First-principles data

crystal	functional	net magnetic moment [μB/atom]	measured
low-temperature monoclinic Sr3Cr2O8	r2SCAN+U	0.0	saturation moment per atom 0.1515 μB (monoclinic, orbitally ordered, single crystal, in a saturating field, 1.5 K, pulsed high-field magnetisation)